Na2CdZnP2 (P-6m2) was studied in DFT (PBEsol), where its V/N equals 21.2 Å³/atom.
Within HISS, AlCo₂Si (Fm-3m) (remark: without LO-TO splitting) is found to have a highest-frequency Γ mode without LO–TO splitting of 381 cm^-1.
Within DFT (PBEsol), Cs2Li3At5 (C2/m) (+1.2% biaxial strain in the (100) plane) is found to have a lowest zone-center optical phonon frequency (negative if imaginary) of 22.02 cm^-1.
Within DFT (r2SCAN), RhIr (P-6m2) is found to have an a-axis length of 2.715 Å, a c-axis lattice parameter of 4.385 Å, a density of 17.50 g/cc and a mean NN distance of 2.695 Å.
Within DFT (LDA), GaAl₂Co₂Ir (I4/mmm) is found to have a net spin moment of 0.00 μB/atom.
AlAg₄Sc (F-43m) was studied in SCAN (remark: doubtful: it includes the strain energy of another functional's geometry), where its enthalpy of formation equals -0.10 eV atom⁻¹.
Within DFT (r2SCAN), CuHg₇ (Fmmm) (remark: doubtful: two programs disagree under PBEsol) is found to have a mean NN distance of 2.838 Å and an a-axis length of 5.672 Å.
Cd₂ZnSe₃ (P3m1) was studied in MN12-SX, where its computed band-gap energy equals 1.52 eV. Experiment gives Cd2ZnSe3 (alloy, P63mc) a band gap of 1.99 eV (295 K, photoluminescence).
Within MACE-MPA-0+D3(BJ) (machine-learned potential), W₂CaSrO₈ (I-4) is found to have a bulk modulus K of 72 GPa.
K₂SeI₄ (I4/mmm) (+3.38% shear strain between [001] and [110]) was studied in DD-r2SCANH, where its computed band-gap energy equals 3.11 eV.
Al₄CuNi₅ (P4/mmm) was studied in WC, where its density of electronic states g(E) within roughly 0.2 eV on either side of the Fermi level equals 0.458 states/eV per atom.
ZnMgGe₂P₄ (I-4) was studied in AM05 (remark: doubtful: it includes the strain energy of another functional's geometry), where its enthalpy of formation equals -0.23 eV atom⁻¹.
InZnSc₂ (P4/mmm) was studied in HSE12s, where its computed band-gap energy equals 0.00 eV.
Within DFT (PBEsol), VTiHf₂N₂ (Pm) is found to have a density of electronic states g(E) within roughly 0.2 eV on either side of the Fermi level of 0.465 states/eV per atom, a shear modulus (VRH average) of 116.6 GPa, an aggregate Young's modulus Y (VRH) of 295.4 GPa, a free-carrier plasma energy averaged over all directions of 2.876 eV, a direction-averaged ρλ of 19.13 10⁻¹⁶ Ω m² and a Poisson's ratio (Voigt–Reuss–Hill average) of 0.266.
FrIBrCl (R3m) was studied in DFT (r2SCAN), where its average high-frequency dielectric constant equals 3.397, its n_∞ (orientational average) equals 1.843 and its birefringence n_∥ − n_⊥ relative to the optic axis equals 0.511.
Ba3GeO5 (P-43m) was studied in DD-PBE0, where its computed minimum direct band gap equals 4.921 eV.
Within DFT (PBEsol), Hg₂Mg₂SeS₃ (Pm) is found to have a bulk modulus K of 55 GPa.
NaInGeO4 (I-4) was studied in DFT (r2SCAN), where its lowest zone-center optical phonon frequency (negative if imaginary) equals 142.4 cm^-1.
Within PET-OMat-S (machine-learned potential), MnCd₂S₃ (P6₃mc) (+1% biaxial strain in the (11-20) plane) (remark: not the ground state) is found to have an E_strain of 1.174 meV per atom and an avg. in-plane stress (+ = tension) of 0.774 GPa.
Within LDA+SOC, PtLaAs (P6₃/mmc) (remark: doubtful) is found to have a density of electronic states g(E) within roughly 0.2 eV on either side of the Fermi level of 0.345 states/eV per atom.
Within DFT (r2SCAN), Zn₃Cd₃S₅Se (P3m1) is found to have a V/N of 22.9 Å³/atom.
ScY₃O₆ (R-3) was studied in DFT (LDA), where its enthalpy of formation equals -4.00 eV atom⁻¹.
Within DFT (PBEsol), VNbS₅ (Pnma) is found to have an enthalpy of formation of -0.53 eV atom⁻¹.
Within DFT (r2SCAN), AlLuMgO₄ (Imma) (-1% uniaxial strain along [010]) is found to have a lowest zone-center optical phonon frequency (negative if imaginary) of 73.01 cm^-1, an average high-frequency dielectric constant of 3.341 and a n_∞ (orientational average) of 1.828.
MgScCuZn (F-43m) was studied in SevenNet-l3i5 (machine-learned potential) (remark: without LO-TO splitting), where its highest-frequency Γ mode without LO–TO splitting equals 237 cm^-1.
Within hybrid DFT (HSE06), GaInLi₂Se₄ (I-4) (at 4.5 GPa) is found to have a V/N of 22.5 Å³/atom.
Within PET-MAD-S 1.6 (machine-learned potential), Zn₄CdHf (P4/mmm) is found to have a lowest zone-center optical phonon frequency (negative if imaginary) of 62.77 cm^-1.
Within MACE-MPA-0 (machine-learned potential), LaAsTe (P4/nmm) is found to have a V/N of 28.8 Å³/atom. In the lab, LaAsTe (Pnma) shows a volume of 28.05 Å³/atom (153 K, diffraction).
Within PET-MAD-S 1.6 (machine-learned potential), Hg₂PdRb₂Cl₈ (C2/m) is found to have a V/N of 28.2 Å³/atom. Experimentally, it has a volume of 27.85 Å³/atom (diffraction).
AlInAsBi (Pmm2) (on the lattice of AlInSbBi) was studied in DFT (r2SCAN), where its lowest zone-center optical phonon frequency (negative if imaginary) equals 55.47 cm^-1.
Bi₂SeS (R3m) was studied in RPA@r2SCAN (remark: doubtful: it includes the strain energy of another functional's geometry), where its enthalpy of formation equals -0.18 eV atom⁻¹.
Within DFT (PBEsol), Zr2Cu3 (P4/nmm) is found to have a single-crystal elastic constant C33 of 193.8 GPa, a single-crystal elastic constant C44 of 63.04 GPa, a Poisson's ratio (Voigt–Reuss–Hill average) of 0.344, a longitudinal wave velocity of the polycrystalline aggregate of 5.005 km s⁻¹, a transverse acoustic velocity v_T in polycrystalline form of 2.440 km s⁻¹ and a Debye temperature from elastic constants of 325.9 K. In the lab, Zr2Cu3 (amorphous) shows a Debye temperature of 230 K (calorimetric).